First-principles data

## Ti₃TaAl₈ [Imm2, no. 44]
r2SCAN results
volume: 15.7 Å³/atom

## Sc3Ni2Si3 [Cmcm]
r2SCAN results
volume: 15.6 Å³/atom
expt.: volume 15.80 Å³/atom (diffraction)

## CoNi₃Pd₂ [C2/m, no. 12]
r2SCAN results
volume: 12.3 Å³/atom

## Cu₂Te (copper(I) telluride) [C2/m, no. 12]
LDA results
volume: 17.6 Å³/atom

## FeCrO₃ [R3c, no. 161]
r²SCAN+U results
volume: 9.9 Å³/atom

## Sr₃Ca₄O₅(O₂)₂ [I4/mmm, no. 139]
r2SCAN results
volume: 14.4 Å³/atom

## Pd₅Ga₂Ge [Pbam, no. 55]
r2SCAN results
volume: 14.8 Å³/atom

## AlSe (aluminum monoselenide) [P6₃/mmc, no. 194]
r²SCAN+rVV10 results
volume: 25.0 Å³/atom